First-principles data

trigonal NbMoS2Se2 (P3m1) was studied in GFN1-xTB (tight binding), where its average volume per atom equals 17.6 Å³ per atom. orthorhombic CuNiVO4 (Cmcm) was studied in r²SCAN, where its net magnetization equals 0.00 μ_B/atom. Within r²SCAN, trigonal In2GaP3 (P3m1) is found to have a G_H of 39.51 GPa, an E_VRH of 100.7 GPa, a single-crystal elastic constant C11 of 132.5 GPa, a single-crystal elastic constant C12 of 47.92 GPa and a single-crystal elastic constant C13 of 40.02 GPa. Ni3Ga (Pm-3m) was studied in GGA-PBE, where its D(E) averaged from about 0.2 eV below to about 0.2 eV above E_F equals 0.896 states/eV per atom, its ⟨v_F⟩ equals 2.415 10⁵ m/s, its DOS spin polarization near E_F equals -39.86 % and its largest local magnetic moment (spin contribution) equals 0.270 μ_B. Within GGA-PBE, AgCoAl (I4mm) (+3% biaxial strain in the (001) plane) is found to have a D(E) averaged from about 0.2 eV below to about 0.2 eV above E_F of 0.489 states/eV per atom. Within SevenNet-0 (machine-learned potential), monoclinic MgSiO3 (Cm) (+0.75% biaxial strain in the (100) plane) (remark: doubtful: it relaxed to a cell whose proportions differ from the given one's by over 8%) is found to have a ΔE vs. the undeformed cell of 0.781 meV atom⁻¹ and a half-trace of the in-plane stress tensor (compression negative) of 1.553 GPa. Within DFT-LDA, a sheet of InTe (+0.5% biaxial strain in its plane) is found to have a hole effective mass (harmonic mean over directions) of 3.823 m0, a ΔE vs. the undeformed cell of 0.383 meV atom⁻¹ and an average in-plane stress σ_2D (+ tensile, − compressive) of 0.308 N/m. Within r²SCAN, TiO2(B) (-1% uniaxial strain along [010]) is found to have an average volume per atom of 11.9 Å³ per atom. Experiment gives unstrained TiO2 (P42/mnm) a volume of 10.41 Å³/atom (diffraction).